Hf2SiGeO8 (Cm) by DFT (PBE) -> mean electron effective mass 0.76 m_e
zinc-blende InP (F-43m) by GFN1-xTB (tight binding) -> volume 27 Å³/atom; vs measured: volume = 25.41 Å³/atom (diffraction)
BeZrB(11-20) (#187), 6.8 Å film by DFT-LDA -> work function 3.9 eV
Ti5NbN6 (P-3m1) by DFT (PBE) -> density of states within about 0.4 eV of the Fermi level 0.441 states/eV per atom, shear modulus (Hill average) 181.3 GPa, Young's modulus (Hill average) 447.8 GPa, elastic constant C11 512.0 GPa, elastic constant C12 147.8 GPa, elastic constant C13 182.1 GPa
CdZnO2(11-20) (#160), 6.9 Å film by PBEsol+D3 -> ionization energy 5.6 eV
Al2TeSe (#186), Sb on the Se site (Sb_Se), 1 in 8 by r2SCAN+D3(BJ) -> net spin moment of the cell 1 μB, largest spin moment on one atom 0.174 μB
TiNbGe2Si2 (#5) by DFT (PBEsol) -> density of states within about 0.2 eV of the Fermi level 0.292 states/eV per atom
BiSbI6 (#149) by PET-MAD-S 1.6+D3(BJ) (machine-learned potential) -> volume 42 Å³/atom
NiCr2Te4(001) (#12), 17.9 Å film by DFT (r2SCAN) -> density of states at the Fermi level 0.507 states/eV per atom, spin polarisation near the Fermi level -2.28 %, largest spin moment on one atom 3.388 μB
MgLiSn (#216) by PET-MAD-S 1.6 (machine-learned potential) -> volume 22 Å³/atom
PdCu2O4 (C2/c), neutral Pd-on-Cu antisite, 28-atom cell by DFT (PBEsol) -> mean outward shift of the defect site's first shell of neighbours 0.098 Å, largest shift of a host atom 0.102 Å
1T-TiSe2, free-standing 2D crystal, 5 layers by LDA (VWN) -> density of states within about 0.2 eV of the Fermi level 0.328 states/eV per atom
FeCoNi(100) (#107), 6.1 Å film by MEAM (force field) -> surface energy 2.2 J/m2
FeAs4 (C2/c) by PET-OMat-S (machine-learned potential) -> formation energy -0.1 eV/atom
Y3NbO7 (#63) by DFT (PBE) -> volume 13 Å³/atom
MnP-type PtSi by DFT-LDA -> formation energy -0.7 eV/atom; vs measured: formation enthalpy = -120 kJ/mol (298.15 K)
Zr2AlC MAX phase (P63/mmc), B substituting for C, 1 in 8 by DFT (PBEsol) -> lattice constant a 3.301 Å, lattice constant c 14.55 Å, mean distance from the doped site to its 6 nearest neighbours 2.326 Å, change in volume per atom 0.833 %
NbSnPtSe4S2, free-standing 2D crystal by DFT-LDA (remark: doubtful) -> density of states within about 0.4 eV of the Fermi level 0.388 states/eV per atom
WMoS2Te2 (#187), neutral Mo vacancy (V_Mo), 24-atom cell, from the pure elements by rev-vdW-DF2 (remark: doubtful) -> formation energy 2.5 eV
Be3ZnS2Se2 (R3m) by PET-OMat-S (machine-learned potential) -> elastic constant C44 45.14 GPa, Poisson's ratio (Hill average) 0.232, longitudinal speed of sound in a polycrystal 6.081 km/s, transverse speed of sound in a polycrystal 3.594 km/s, elastic Debye temperature 458.0 K
L12 PtCu3 by DFT (PBEsol) -> lattice constant a 3.668 Å; vs measured: a = 3.68 Å (cP4)
SnGeSiN4 (#11) by DFT (PBE) (remark: without LO-TO splitting) -> highest zone-center phonon frequency 938 cm-1
W5Mo2 (#12) by DFT (PBEsol) -> shortest distance between two atoms 2.722 Å
Al8Te3Se3S2 (#6) by PET-OMAD-S+D3(BJ) (machine-learned potential) -> formation energy -0.5 eV/atom